[PBE] rutile HfO₂, (001) biaxial strain, ε = +1.5%: computed minimum direct band gap = 3.891 eV [measured: unstrained HfO2 (phase not stated): smallest direct gap = 5.9 eV]
[MACE-MPA-0 (machine-learned potential)] tetragonal TaSiAs (space group P4/nmm, no. 129): min. optical phonon freq. at Γ (imag. as negative) = 104.7 cm-1
[PBEsol] monoclinic ZrS₂ (space group P2₁/c, no. 14): bulk modulus B0 = 70 GPa [measured: ZrS2 (P-3m1): bulk modulus = 32.7 GPa (powder, synchrotron XRD without pressure medium)]
[PBEsol] orthorhombic Ag₂Mg₃Li₃ (space group Amm2, no. 38), (001) biaxial strain, ε = +2%: longest Mg bond length in the first coordination shell = 3.091 angstrom, strain along the (001) plane normal = -1.378 %
[r²SCAN] rhombohedral ordered In₀.₄Al₀.₆P₀.₈As₀.₂ (space group R3m, no. 160): calculated density = 3.677 g/cm³, mean nearest-neighbour (NN) spacing = 2.408 angstrom, unit cell dimension a = 4.021 angstrom, lattice parameter c = 49.28 angstrom, ⟨dNN⟩ (In site, 4-fold coordination) = 2.530 angstrom
[LAK] LiNbO3-type FeTiO₃ (remark: doubtful: it includes the strain energy of another functional's geometry): heat of formation = -2.6 eV per atom [measured: FeTiO3 (ilmenite, R-3): formation enthalpy = -1232 kJ/mol (298 K)]
[PBE] monoclinic Ni₃PtGeSi₃ (space group Pm, no. 6), (001) biaxial strain, ε = -2.4%: density of states within about 0.2 eV of the Fermi energy = 0.345 states/eV per atom, strain energy = 12.90 meV per atom, direction-averaged in-plane stress σip (positive for tension) = -6.576 GPa
[r2SCAN+D4] wurtzite AlN (space group P63mc), +3% biaxial strain in the (0001) plane, other dimensions held (remark: without LO-TO splitting): highest-frequency Γ mode without LO–TO splitting = 709 cm-1 [measured: AlN (F-43m): highest zone-centre phonon = 646 cm⁻¹ (film, infrared spectroscopic ellipsometry)]
[MS2] orthorhombic NbY₃O₇ (space group Cmmm, no. 65) (remark: doubtful: it includes the strain energy of another functional's geometry): heat of formation = -3.4 eV per atom
[PET-OMat-S+D3(BJ) (machine-learned potential)] tetragonal ordered BaZr₀.₅Ti₀.₅O₃ (space group P4/mmm, no. 123), uniaxial strain ∥ [001]: +3%: strain energy = 5.152 meV per atom, applied uniaxial stress (σ > 0 for tension) = 3.080 GPa
[r2SCAN+rVV10] tetragonal Ta (space group I4/mmm, no. 139): density of states within about 0.4 eV of the Fermi energy = 1.096 states/eV per atom
[MACE-MPA-0 (machine-learned potential)] cubic InNiLi₂ (space group F4̄3m, no. 216), using the Li₂PdIn cell parameters (remark: without LO-TO splitting): highest-frequency Γ mode without LO–TO splitting = 345 cm-1
[PBEsol] orthorhombic ordered Hf₀.₅Zr₀.₂₅Ti₀.₂₅O₂ (space group C222, no. 21), (001) biaxial strain, ε = +3.6% (remark: doubtful): electron band mass = 0.98 m₀
[HSE06@PBE] triclinic ZrHf₂Si₃N₈ (space group P1, no. 1): computed minimum direct band gap = 4.011 eV
[PBEsol] monoclinic GeSi₂N₄ (space group Pm, no. 6), (001) biaxial strain, ε = +1%: computed minimum direct band gap = 3.281 eV
[PBEsol] La6CdInC2 (space group P4/mmm), +2.4% biaxial strain in the (110) plane: V/N = 28 Å3/atom
[PBEsol] tetragonal AlInYN₃ (space group I4mm, no. 107): computed minimum direct band gap = 1.002 eV
[PBEsol] tetragonal AlSc₂YN₄ (space group I4̄m2, no. 119), (001) biaxial strain, ε = -1.5%: V/N = 11 Å3/atom
[PBEsol] CdCaCl₄, atomically thin sheet, using the CaZnCl₄ cell parameters: conduction band minimum below the vacuum level = 3.7 eV
[GFN1-xTB (tight binding)] hexagonal ordered Si₀.₅Sn₀.₅ (space group P6₃mc, no. 186): arithmetic mean of the Voigt and Reuss shear moduli = 22.47 GPa, Hill-averaged Young's modulus = 60.31 GPa, elastic constant C11 = 92.54 GPa, elastic constant C12 = 51.45 GPa, elastic constant C13 = 40.68 GPa, elastic constant C33 = 122.4 GPa
[PBE] otavite (CdCO₃) (space group R3̄c, no. 167), under biaxial strain of -3.6% in the (101̄0) plane, other dimensions fixed: strain energy = 22.69 meV per atom, direction-averaged in-plane stress σip (positive for tension) = -8.651 GPa
[PBEsol] monoclinic VTa₃O₁₀ (space group Pm, no. 6): hole effective mass (harmonic mean over directions) = 3.329 m₀
[MACE-MPA-0 (machine-learned potential)] monoclinic W₃Ta₂N₅ (space group Cm, no. 8), under biaxial strain of +3% in the (010) plane, other dimensions fixed: strain energy = 41.86 meV per atom, direction-averaged in-plane stress σip (positive for tension) = 19.37 GPa
[PBE] rhombohedral Zr₃Si₃N₈ (space group R3, no. 146), uniaxial strain ∥ [0001]: -0.5%: unit cell dimension a = 9.312 angstrom, lattice parameter c = 6.712 angstrom, calculated density = 4.644 g/cm³, mean nearest-neighbour (NN) spacing = 1.813 angstrom, minimum first-shell distance around Si = 1.713 angstrom, longest Si bond length in the first coordination shell = 1.835 angstrom
[SCAN] B2 TiAl (space group Pm-3m): V/N = 16 Å3/atom
[PBEsol] SnSc2Te4, sheet: min. optical phonon freq. at Γ (imag. as negative) = 37.43 cm-1
[PBE] L12 Ni₃Si: bulk modulus B0 = 213 GPa
[MACE-MPA-0 (machine-learned potential)] CsCl-type AlFe, uniaxial strain ∥ [001]: +1%: strain energy = 0.394 meV per atom, applied uniaxial stress (σ > 0 for tension) = 1.037 GPa
[PBEsol] TiHf2NbSi4 (space group Pmmm): longest Ti bond length in the first coordination shell = 2.579 angstrom
[PET-OMAD-S (machine-learned potential)] hexagonal BaHCl (space group P6₃/mmc, no. 194), using the SrHCl cell parameters: min. optical phonon freq. at Γ (imag. as negative) = -50.18 cm-1
[LDA] CaF2-type CoSi₂, (110) biaxial strain, ε = +0.8%: calculated density = 5.131 g/cm³, mean nearest-neighbour (NN) spacing = 2.291 angstrom, minimum first-shell distance around Co = 2.291 angstrom, longest Co bond length in the first coordination shell = 2.300 angstrom, strain along the (110) plane normal = -0.723 % [measured: unstrained CoSi2 (Fm-3m): density = 4.9 g/cm³ (300 K)]
[AM05] 4H-ZnS, (0001) biaxial strain, ε = -1.6%: V/N = 19 Å3/atom [measured: unstrained ZnS (4-layer polytype, P63mc): volume = 19.81 Å³/atom (diffraction)]